When ZnTe (R3m) is calculated with RPBE, the arithmetic mean of the Voigt and Reuss shear moduli is 18.37 GPa, the isotropic Young's modulus in the Voigt–Reuss–Hill (VRH) scheme is 46.98 GPa, the E − E$_{WZ}$ is -6.29 meV atom⁻¹, the Poisson's ratio (Hill) is 0.279, the longitudinal wave speed c$_L$ in a polycrystal is 3.463 km/s and the isotropic aggregate V$_S$ is 1.917 km/s. Experimentally, ZnTe (F-43m) has a shear modulus of 23.4 GPa, a Young's modulus of 61.1 GPa, a Poisson's ratio of 0.3 and a longitudinal speed of sound of 3.8 km/s (298 K).

When delafossite CuInO$_2$ (R$\bar{3}$m) (ε$_{biax}$ = +1% in the (10$\bar{1}$0) plane, all other strains zero) is calculated with PBEsol (remark: doubtful: the gap is so narrow that the bands may be inverted), the hole effective mass (harmonic mean over directions) is 2.364 m_e.